Calculated properties

According to HSEsol, ordered Si0.5Sn0.5 in P6_3mc has a theoretical smallest direct gap of 0.711 eV.
At the GW (G0W0@LDA) level, Ga3PAs2 in P3m1 (+2.25% shear strain between [0001] and [1-100]) shows a theoretical smallest direct gap of 0.859 eV.
According to LAK, BaPbSn2O6 in P4/mmm has a theoretical smallest direct gap of 3.164 eV.
At the vdW-DF-cx level, monoclinic HfO2 in P21/c (+3% uniaxial strain along [010], other dimensions held) shows a theoretical smallest direct gap of 3.993 eV. Experiment gives unstrained HfO2 (monoclinic, P21/c) a smallest direct gap of 5.61 eV (powder, 300 K, diffuse reflectance).
According to GW (G0W0@PBE), SrZrO3 in R3m has a theoretical smallest direct gap of 5.440 eV.
At the HSE level, Zn2CdHgTe4 in Cm shows a theoretical smallest direct gap of 1.323 eV.
According to GGA-PBEsol, orthorhombic perovskite BTO has a theoretical smallest direct gap of 2.807 eV. Measurements on BaTiO3 (tetragonal, P4mm) find a smallest direct gap of 3.05 eV (single crystal, 298 K, from k^2 extrapolation, optical absorption edge).
At the GGA-PBEsol level, In3P2As in P3m1 (remark: doubtful: the gap is so narrow that the bands may be crossed or inverted) shows a theoretical smallest direct gap of 0.084 eV.